DFT (LDA) gives NiBr2 [R-3m] a max. atomic spin moment ms of 1.316 Bohr magnetons. Experiment gives NiBr2 (R-3m) an ordered moment of 2 μB (for Ni).
rev-vdW-DF2 gives TiMnO₂Br₂ [No. 25] a max. atomic spin moment ms of 4.302 Bohr magnetons.